Calculated properties

Crystal & Space group & Case & Theory & Remark & Result & measured \\
\hline
KEuSiS$_{4}$ & P2$_{1}$ & - & r2SCAN+D4 & - & E$_{form}$ -1.49 eV per atom & - \\
Nd$_{10}$OSe$_{14}$ & I4$_{1}$/acd & - & vdW-DF-cx & - & atomic volume 24.9 Å3/atom & volume = 25.10 Å³/atom (293 K, diffraction) \\
BaGa$_{2}$Si$_{2}$O$_{8}$ & C2/c & - & r2SCANh & - & atomic volume 14.7 Å3/atom & volume = 14.66 Å³/atom (diffraction) \\
neodymium scandate (NdScO$_{3}$) & Pnma & - & RPBE & - & atomic volume 13.6 Å3/atom & volume = 12.91 Å³/atom (diffraction) \\
alpha-molybdic oxide & - & - & r2SCAN+rVV10 & - & ω$_{max}$(Γ) with LO-TO splitting 1061 1/cm & - \\
B2 ruthenium aluminide & Pm$\bar{3}$m & - & PET-MAD, Reuss's bound at 300 K, on a structure that the potential relaxed and DFT didn't & - & incompressibility 194 GPa & bulk modulus = 208 GPa \\
CdSc2S4 & Fd-3m & - & LDA & - & atomic volume 21.0 Å3/atom & - \\
CsCl-type YIr & - & - & r²SCAN & in its own antiferromagnetic order & net magnetic moment μ 0.00 μ_B/atom & - \\
natrotantite (Na$_{2}$Ta$_{4}$O$_{11}$) & - & single point on the r2SCAN geometry & G0W0 and the Bethe-Salpeter equation, for the lowest exciton, which may be dark or indirect & estimated for the indirect exciton, with the direct one at 4.81 eV & computed E$_{g}$^opt 4.71 eV & band gap = 4.1 eV (powder, UV-vis diffuse reflectance) \\
Ag$_{3}$CuS$_{2}$ & I4$_{1}$/amd & single point on the r2SCAN geometry & evGW0 & - & computed E$_{g}$ (direct) 1.00 eV & optical gap = 1.05 eV (at room temperature, by diffuse reflectance, on a powder) \\
iridium(IV) sulfide (IrS$_{2}$) & Pnma & single point on the r2SCAN geometry & CAM-B3LYP & - & computed E$_{g}$ (direct) 3.75 eV & optical gap = 0.9 eV (orthorhombic, polycrystal, p-type) \\
Ba$_{2}$BiFeS$_{5}$ & Pnma & - & HSE06+D3 & - & E$_{form}$ -1.47 eV per atom & - \\